Calculated properties

LDA run on MgCu2-type YPt2 finished: volume = 17.9 Å³/atom [measured: volume = 18.34 Å³/atom (diffraction)]
vdW-DF2 run on Sn2Ge3Si3 in Cm, +1% axial strain in the [100] direction finished: volume = 28.3 Å³/atom
MACE-MPA-0+D3(BJ) (machine-learned potential) run on 3R-WS2 in R3m, +0.8% axial strain in the [11-20] direction finished: volume = 17.8 Å³/atom [measured: unstrained WS2 (R3m): volume = 17.74 Å³/atom (diffraction)]
PBEsol run on Sc7AlN8 (scandium aluminum nitride) in C2/m, +1.5% axial strain in the [010] direction finished: volume = 10.9 Å³/atom
PBE run on HfC (hafnium carbide) in P6_3/mmc finished: volume = 15.0 Å³/atom
MACE-MPA-0 (machine-learned potential) run on InScN2 (indium scandium nitride) in P4/mmm finished: volume = 12.3 Å³/atom
PBEsol run on LaBiAl2O6 (lanthanum bismuth aluminum oxide) in P4/nbm finished: volume = 10.7 Å³/atom
PBE run on bcc Ta finished: volume = 18.3 Å³/atom [measured: volume = 18.06 Å³/atom (diffraction)]
SevenNet-l3i5 (machine-learned potential) run on Tl2Cs2I3Cl3 in R3m, +0.5% biaxial strain parallel to (0001) finished: volume = 43.4 Å³/atom
PBEsol run on LaYAl2O6 (lanthanum yttrium aluminum oxide) in P4/mmm finished: volume = 10.3 Å³/atom
rev-vdW-DF2 run on ReHfS2Se2 in P3m1, -1.5% biaxial strain parallel to (0001) finished: volume = 20.5 Å³/atom
PBE+U run on Ni2Mn2O7 (nickel manganese oxide) in Fd-3m finished: volume = 9.8 Å³/atom
LDA run on Zn2SSe in P3m1 finished: volume = 20.2 Å³/atom
PBEsol run on Ga5AlSb6 (gallium aluminum antimonide) in P3m1, -0.75% biaxial strain parallel to (11-20) finished: volume = 28.4 Å³/atom
optB88-vdW run on NbTiMoN3 (niobium titanium molybdenum nitride) in Amm2, -1.6% biaxial strain parallel to (001) finished: volume = 10.1 Å³/atom
PET-OMAD-S (machine-learned potential) run on In2Ga2AlN5 (indium gallium aluminum nitride) in C222_1 finished: volume = 12.7 Å³/atom